Calculated properties

vdW-DF3-opt1 predicts that the Ga2Cu2ScMg (11-20) surface in #164 (slab thickness = 6.4 Å) has a calculated energy band gap of 0.00 eV. r2SCAN+rVV10 gives the η-UO3 (100) surface (slab thickness = 10.4 Å) a calculated energy band gap of 1.98 eV. Experimentally, bulk UO3 (phase not stated) has a band gap of 2.3 eV. HISS predicts that the AuRbCsP (010) surface in #40 (slab thickness = 19.0 Å) (remark: doubtful: the gap is so narrow that the bands may be crossed or inverted) has a calculated energy band gap of 0.06 eV. rev-vdW-DF2 predicts that a nanosheet of ZrHfS2Se2 in #8 (number of layers: 1) has a calculated energy band gap of 0.81 eV. HSE predicts that the GaCu2BaS4 (100) surface in #121 (slab thickness = 6.3 Å) has a calculated energy band gap of 0.00 eV. HSE gives the Zn3La2Ba (110) surface in #123 (slab thickness = 8.0 Å) a calculated energy band gap of 0.00 eV. HSE12 gives the Cu2USr2S5 (010) surface in #12 (slab thickness = 3.9 Å) a calculated energy band gap of 2.99 eV. GGA-PBEsol predicts that FeCoPd2P2 in P-4m2 has a calculated energy band gap of 0.00 eV. HSE predicts that the scheelite-type MoCaO4 (101) surface in #88 (slab thickness = 4.7 Å) has a calculated energy band gap of 6.08 eV. When bulk MoCaO4 (tetragonal scheelite, I41/a) is measured, the band gap is 4.5 eV (single crystal, optical absorption). HSE predicts that the (010) surface of Hf3ZrC2N2 in C2/m (4.9 Å film) has a calculated energy band gap of 0.00 eV. DFT-LDA predicts that NiHf2 in #140 has a calculated energy band gap of 0.00 eV. Experimentally, it has a band gap of 0 eV (C16, a metal, no gap). HSE03 gives PtCo2Te6 in #162 a calculated energy band gap of 0.00 eV. HSE predicts that the ReBaF6 (11-20) surface in #166 (slab thickness = 7.5 Å) has a calculated energy band gap of 4.02 eV. HSE12s+SOC predicts that a slab cut parallel to the (100) plane of Ga2Ru2La2C (~13 Å thick, indexed on the ordered crystal's axes, outermost Ga replaced by In) has a calculated energy band gap of 0.00 eV. HSE gives the CdAg2SiS2Se2 (110) surface in #42 (slab thickness = 8.5 Å) a calculated energy band gap of 1.07 eV. HSE gives AgPd3Ti2 in #123 a calculated energy band gap of 0.00 eV. HSE predicts that a slab cut parallel to the (001) plane of Zr3As2 (ca. 10 Å thick, outermost zirconium exchanged for titanium) has a calculated energy band gap of 0.00 eV. HSE gives the CuYOSe (100) surface in #129 (slab thickness = 5.8 Å) a calculated energy band gap of 1.22 eV. When bulk CuYOSe (P4/nmm) is measured, the optical gap is 2.58 eV (polycrystal, bulk). GGA-PBEsol gives the (101) surface of CrSi in P4/nmm (10.3 Å film) a calculated energy band gap of 0.00 eV. Experiment gives bulk CrSi (P213) a band gap of 0 eV (metallic, no gap). optPBE-vdW gives SrMgCdSbBi in #8 a calculated energy band gap of 0.21 eV. r2SCAN+D3(BJ)-ATM predicts that La4PSe2S in #139 has a calculated energy band gap of 0.00 eV. sX-LDA predicts that the HgCsFCl2 (010) surface in #11 (slab thickness = 6.7 Å) (remark: doubtful: the cells may differ in a second way, such as a distortion that only some of them made, so their differences needn't come from the stated change) has a calculated energy band gap of 4.11 eV. TM predicts that AlTa in #194 has a calculated energy band gap of 0.00 eV. When AlTa (phase not stated) is measured, the band gap is 0 eV (metallic, no gap). HSE gives Mo2W3Nb in #74 a calculated energy band gap of 0.00 eV. HSE03 predicts that the Al2GaCa2 (010) surface in #12 (slab thickness = 4.5 Å) has a calculated energy band gap of 0.00 eV. SG4 gives Hg2Sr3Ge2 in #71 a calculated energy band gap of 0.00 eV. r2SCAN+rVV10 predicts that the CrCuBaTe3 (010) surface in #11 (slab thickness = 10.5 Å) has a calculated energy band gap of 0.00 eV. HISS gives the ZrCaO3 (010) surface in #63 (slab thickness = 5.2 Å) a calculated energy band gap of 3.34 eV. HSE predicts that the CuNi2Mn (100) surface in #139 (slab thickness = 7.2 Å) has a calculated energy band gap of 0.00 eV. HSE gives IrCoSb2P2 in #7 a calculated energy band gap of 1.00 eV. HSE predicts that CsLiSeO4 in F-43m has a calculated energy band gap of 6.18 eV. BEEF-vdW gives the In2PdLa3Mg3 (10-10) surface in #189 (slab thickness = 6.6 Å) a calculated energy band gap of 0.00 eV.